DFT results

| crystal | space group | system | functional | remark | result | lab value |
|---|---|---|---|---|---|---|
| ordered Hf$_{0.25}$Zr$_{0.75}$O$_2$ | Amm2 | external pressure of 5 GPa | HSE06@PBE | - | calculated smallest direct gap 6.251 eV | - |
| scacchite (MnCl$_2$) | - | - | rVV10 | not the ground state | bulk modulus K 26 GPa | bulk modulus 17.8 GPa |
| BiSbSe$_3$ | - | atomically thin sheet | DFT-PBE | - | ionisation energy 5.5 eV | - |
| delafossite CuTaN$_2$ | - | (10$\bar{1}$0)-plane biaxial strain: +1.6% | RPBE+U | - | direction-averaged hole mass m$_h$ (harmonic mean) 0.331 mₑ | - |
| cubic perovskite BaMoO$_3$ | Pm$\bar{3}$m | - | DFT-r2SCAN | - | mean atomic volume 13 Å³ per atom | - |
| B2 ScRu | Pm-3m | +1.5% biaxial strain in the (001) plane, other dimensions held | PW91 | - | DOS within ~0.2 eV of E$_F$ 0.980 states/eV per atom; mean Fermi speed 4.890 10⁵ m/s | - |
| CSi$_9$ | R3m | - | GFN1-xTB (tight binding) | - | mean atomic volume 20 Å³ per atom | - |
| HfTi3Si3Ge | Pm | -1.6% biaxial strain in the (010) plane | PET-OMAD-S (machine-learned potential) | - | elastic strain energy 6.571 meV/atom; mean biaxial stress (tension positive) -4.545 GPa | - |
| LaAgOS | P3m1 | +2.25% [1$\bar{1}$00]/[0001] shear strain | PBE+D3(BJ) | - | elastic strain energy 0.227 meV/atom; τ 0.139 GPa | - |
| ordered Cd$_{0.5}$Hg$_{0.5}$Se | R3m | - | DFT-PBEsol | - | ΔH$_f$ -0.4 eV/atom | - |
| ordered Ga$_{0.5}$Sc$_{0.5}$N | R3m | - | PET-OMat-S (machine-learned potential) | - | mean atomic volume 13 Å³ per atom | - |
| SrPbPBr | - | atomically thin sheet | PET-OMat-S (machine-learned potential) | without LO-TO splitting | ω$_{max}$(Γ) 268 cm-1 | - |
| CoI$_2$ | C2/m | - | rVV10 | - | unit-cell parameter a 14.20 Å; cell parameter along the b axis 3.920 Å; c lattice constant 6.916 Å; density 6.094 g/cm³; mean nearest-neighbour (NN) spacing 2.698 Å; lattice angle β of the conventional cell 117.7 degrees | CoI2 (alpha, P-3m1): density 5.584 g/cm³ (298 K) |
| HfVO$_4$ | P2$_1$ | ferromagnetic order | DFT-PBEsol | - | ΔH$_f$ -3.0 eV/atom | - |
| NiPt3GeSi3 | Pm | -1.2% biaxial strain in the (010) plane | PET-OMat-S (machine-learned potential) | - | mean atomic volume 15 Å³ per atom | - |
| cubic HfB | - | - | SevenNet-l3i5 (machine-learned potential) | without LO-TO splitting | ω$_{max}$(Γ) 503 cm-1 | - |
| WMo$_3$S$_3$Te$_5$ | Pm | external pressure of 1 GPa | vdW-DF | - | mean atomic volume 25 Å³ per atom | - |
| Y$_4$Cr$_3$B$_6$ | R$\bar{3}$m | - | DFT-PBE | - | unit-cell parameter a 5.401 Å; c lattice constant 21.43 Å | - |
| InAlO3 | R32 | +1.5% uniaxial strain along [0001] | DFT-PBEsol | - | static relative permittivity 13 | - |
| RbAgF3 | I4/mcm | - | SevenNet-0 (machine-learned potential) | doubtful | ΔH$_f$ -1.8 eV/atom | - |
| CoCu | P$\bar{6}$m2 | - | WC | - | mean atomic volume 11 Å³ per atom | - |
| LuAu | Pm$\bar{3}$m | in the MgAu lattice | DFT-PBEsol | - | mean nearest-neighbour (NN) spacing 2.820 Å; ⟨d⟩ from the Lu site to its 8 NNs 2.820 Å | - |
| YAlO$_3$ | R$\bar{3}$c | external pressure of 4 GPa | DFT-PBEsol | - | mean atomic volume 10 Å³ per atom | YAlO3 (P63/mmc) at ambient pressure: volume 12.34 Å³/atom (diffraction) |
| Sr$_2$HfTiO$_6$ | P4/mmm | external pressure of 12 GPa | SevenNet-l3i5 (machine-learned potential) | - | mean atomic volume 12 Å³ per atom | - |